Calculated properties

orthorhombic BaMgS2 (Cmcm, No. 63)
functional: r²SCAN
calculated smallest direct gap: 2.860 eV

tetragonal HfSnSi2O8 (I-4m2, No. 119)
functional: GGA-PBEsol
volume: 10.7 Å³/atom

rhombohedral Sn4MgS5 (R-3m, No. 166), lattice fixed to that of Pb4MgS5
functional: GGA-PBEsol
density of states within about 0.2 eV of the Fermi level: 0.030 states/eV per atom

tetragonal Ti3Au2Ga (P4/mmm, No. 123)
functional: r²SCAN+SOC
volume: 16.2 Å³/atom

tetragonal NbAg2Cu (P4/mmm, No. 123), lattice fixed to that of NbRu2Cu
functional: LDA
remark: doubtful: a missing or small moment may come from starting with too little spin, or none
net magnetic moment: 0.00 μB/atom

monoclinic NaO3 (P2_1, No. 4)
functional: MACE-MPA-0 (machine-learned potential)
volume: 15.0 Å³/atom
experiment: NaO3 (Imm2): volume 13.33 Å³/atom (diffraction)

tetragonal ZrZnAl2 (P4/mmm, No. 123), at a pressure of 1.5 GPa
functional: MS2
density of states within about 0.2 eV of the Fermi level: 0.240 states/eV per atom
mean Fermi velocity: 8.495 10⁵ m/s

h-BN, (0001)-plane biaxial strain: +1.2%
functional: GFN1-xTB (tight binding)
calculated smallest direct gap: 3.941 eV
experiment: BN (hexagonal layered, P63/mmc): smallest direct gap 6.36 eV (film, 300 K, photocurrent excitation spectroscopy)

triclinic HfTa4Mo (P-1, No. 2)
functional: N12
volume: 17.8 Å³/atom

tetragonal Nb4Si3GeS4 (I-42m, No. 121), lattice fixed to that of Nb4Si3GeSe4
functional: r²SCAN+D3(BJ)
lowest optical phonon at the zone centre (negative if imaginary): 108.1 cm⁻¹

orthorhombic MoPt3 (Pmmn, No. 59), (100)-plane biaxial strain: -1.6%
functional: PET-OMat-S (machine-learned potential)
lowest optical phonon at the zone centre (negative if imaginary): 78.00 cm⁻¹

AgZn2GaS4 (I-42m)
functional: r²SCAN
volume: 20.5 Å³/atom

In2S2Se (Immm)
functional: rev-vdW-DF2
shear modulus (Hill average): 23.41 GPa
Young's modulus (Hill average): 59.63 GPa
Poisson's ratio (Hill average): 0.274
longitudinal speed of sound in a polycrystal: 3.912 km/s
transverse speed of sound in a polycrystal: 2.184 km/s

Ga2Se3 (I41md), +1.2% biaxial strain in the (001) plane
functional: LDA
energy relative to the unstrained cell: 1.814 meV/atom
mean in-plane stress, positive in tension: 0.871 GPa

Al6P2AsSb3 (P3m1)
functional: HSE
volume: 25.1 Å³/atom

orthorhombic Sr2MgSb2 (Cmc2_1, No. 36), ε_[001] = -2.4%, uniaxial
functional: AM05
calculated band gap: 0.64 eV

Ca3V2O8 (C2/m)
functional: N12
volume: 12.9 Å³/atom

Mg6CdZnS8 (P4/mmm)
functional: r²SCAN+D4
hole mass (harmonic mean over directions): 0.423 m_e

cubic Pd6SnPb (Fm-3m, No. 225)
functional: GGA-PBEsol
density of states within about 0.4 eV of the Fermi level: 0.436 states/eV per atom
shear modulus (Hill average): 60.81 GPa
Young's modulus (Hill average): 162.9 GPa
highest zone-centre vibration of the computed cell: 199.9 cm⁻¹
energy of mixing from Pd3Pb and Pd3Sn in the Pm-3m structure: 4.449 meV/atom
Poisson's ratio (Hill average): 0.340

monoclinic ScO2 (C2/m, No. 12)
functional: HSE
calculated band gap: 5.32 eV

Pd (Fm-3m), +0.8% uniaxial strain along [111]
functional: GGA-PBEsol
resistivity from phonons at 300 K (in the basal plane): 7.922 μΩ cm
resistivity from phonons at 300 K (along c): 8.263 μΩ cm
electron-phonon coupling constant λ: 0.330
electrons' mean free path at 300 K: 7.620 nm
experiment: unstrained Pd (Fm-3m): resistivity 11 μΩ cm (293 K), resistivity 10.8 μΩ cm (bulk value)

monoclinic Na2CaHfTe4 (P2/m, No. 10), (001)-plane biaxial strain: -1.6%
functional: GGA-PBEsol
energy relative to the unstrained cell: 3.183 meV/atom
mean in-plane stress, positive in tension: -1.079 GPa

tetragonal Pt2Sn (I4/mmm, No. 139)
functional: HSE12
calculated band gap: 0.00 eV

monoclinic Cs2Ga2BiAsO (Cm, No. 8)
functional: r²SCAN+rVV10
remark: doubtful
hole mass (harmonic mean over directions): 0.348 m_e

monoclinic Sc2GaAlN4 (P2/m, No. 10)
functional: GGA-PBEsol
calculated smallest direct gap: 1.057 eV

ScIrCoIn (F-43m)
functional: PBEsol+DMFT
largest lasting moment of a d shell in the paramagnet: 0.315 μB
largest instantaneous moment of a d shell: 1.462 μB
mass enhancement of the quasiparticles: 1.621

monoclinic Sr3CaSe8 (P2, No. 3)
functional: PET-OMat-S (machine-learned potential)
formation energy: -1.30 eV/atom

monoclinic Ba3SrZn2As2Sb2 (Pm, No. 6)
functional: HSE
calculated band gap: 1.01 eV

cubic HfNH (F-43m, No. 216)
functional: MN15
volume: 9.8 Å³/atom

orthorhombic FrLiCdTeSe (C222_1, No. 20)
functional: PET-MAD-S 1.6+D3(BJ) (machine-learned potential)
remark: without LO-TO splitting
highest zone-center phonon frequency: 311 cm-1

rhombohedral In7PAs6 (R3m, No. 160)
functional: r²SCAN
density: 5.422 g/cm³
mean distance to the nearest neighbour: 2.625 Å
lattice constant a: 4.301 Å
lattice constant c: 73.67 Å
mean distance from the In site to its 4 nearest neighbours: 2.633 Å

orthorhombic Ba2BeAs2 (Cmc2_1, No. 36)
functional: r²SCAN+SOC
calculated band gap: 0.00 eV